Simulation summary

gallium nitride (P4$_2$/mnm) by r2SCAN meta-GGA => electronic permittivity by r2SCAN 5.28; vs observed: GaN (hexagonal, P63mc): electronic permittivity = 5.35 (298 K)
Li2GeSe3 (Imm2) by r2SCAN meta-GGA => electronic permittivity by r2SCAN 5.36
K$_3$InP$_2$ (Ibam) by r2SCAN meta-GGA => electronic permittivity by r2SCAN 5.72
Cu$_3$AlGeS$_5$ (P1) by r2SCAN meta-GGA => electronic permittivity by r2SCAN 8.79
GeSi$_5$ (Pmma) by r2SCAN meta-GGA => electronic permittivity by r2SCAN 12.14
ThTiO$_4$ (I4$_1$/a) by r2SCAN meta-GGA => electronic permittivity by r2SCAN 4.80
LiGa$_2$AsTe$_2$ (I$\bar{4}$m2) by r2SCAN meta-GGA => electronic permittivity by r2SCAN 8.02
magnesium thiogallate (Fd$\bar{3}$m) by r2SCAN meta-GGA => electronic permittivity by r2SCAN 6.12
vanadium pentoxide (P4/n) by r2SCAN meta-GGA => electronic permittivity by r2SCAN 5.37; vs observed: V2O5 (Pmmn): electronic permittivity = 4
ordered Cs$_{1.5}$Rb$_{0.5}$Te$_{1.5}$S$_{1.5}$ (P1) by r2SCAN meta-GGA => electronic permittivity by r2SCAN 5.31
Cs$_2$SmReN$_4$ (Pmn2$_1$) by r2SCAN meta-GGA => electronic permittivity by r2SCAN 5.06
ordered PbZr$_{0.5}$Ti$_{0.5}$O$_3$ (R3m) by r2SCAN meta-GGA => electronic permittivity by r2SCAN 6.11; vs observed: PbZr0.5Ti0.5O3 (perovskite, P4mm): electronic permittivity = 5.64 (film, spectroscopic ellipsometry)
CsGaTe$_2$ (C2/m) by r2SCAN meta-GGA => electronic permittivity by r2SCAN 5.08
KLiC2 (Pnma) by r2SCAN meta-GGA => electronic permittivity by r2SCAN 2.89
aluminum vanadate (Cmcm) by r2SCAN meta-GGA => electronic permittivity by r2SCAN 3.85
Al$_2$Ge$_2$O$_7$ (C2/c) by r2SCAN meta-GGA => electronic permittivity by r2SCAN 2.96
Nb2MoO8 (Cm) by r2SCAN meta-GGA => electronic permittivity by r2SCAN 6.09
HgAl2Te4 (Pc) by r2SCAN meta-GGA => electronic permittivity by r2SCAN 8.12
MgAl2SiN4 (Cmc21) by r2SCAN meta-GGA => electronic permittivity by r2SCAN 4.17
Ca$_2$Pt$_3$O$_8$ (R$\bar{3}$m) by r2SCAN meta-GGA => electronic permittivity by r2SCAN 5.20
NaTaS2 (P-6m2) by r2SCAN meta-GGA => electronic permittivity by r2SCAN 10.06
Sr$_2$RuH$_6$ (Fm$\bar{3}$m) by r2SCAN meta-GGA => electronic permittivity by r2SCAN 4.03
thallium selenite (P$\bar{3}$) by r2SCAN meta-GGA => electronic permittivity by r2SCAN 4.59
Li$_3$Mg$_2$ZnAs$_3$ (I$\bar{4}$m2) by r2SCAN meta-GGA => electronic permittivity by r2SCAN 7.84
BiAsO$_3$ (P2$_1$/c) by r2SCAN meta-GGA => electronic permittivity by r2SCAN 4.72
Ba$_3$Sn$_2$O$_5$S$_2$ (I4/mmm) by r2SCAN meta-GGA => electronic permittivity by r2SCAN 4.92
SiP4SeCl2 (P21/c) by r2SCAN meta-GGA => electronic permittivity by r2SCAN 5.62
Li$_3$Zr$_2$TiRh$_3$Sn$_2$Ge (I$\bar{4}$m2) by r2SCAN meta-GGA => electronic permittivity by r2SCAN 17.70
TiSnCl$_6$ (R3) by r2SCAN meta-GGA => electronic permittivity by r2SCAN 6.24
ilmenite-type zinc metagermanate (R$\bar{3}$) by r2SCAN meta-GGA => electronic permittivity by r2SCAN 4.01
ordered Cs$_2$Ga$_{0.5}$Al$_{0.5}$Bi$_2$ (Pnma) by r2SCAN meta-GGA => electronic permittivity by r2SCAN 7.49
CuAu-ordered In$_{0.5}$Ga$_{0.5}$P by r2SCAN meta-GGA => electronic permittivity by r2SCAN 9.57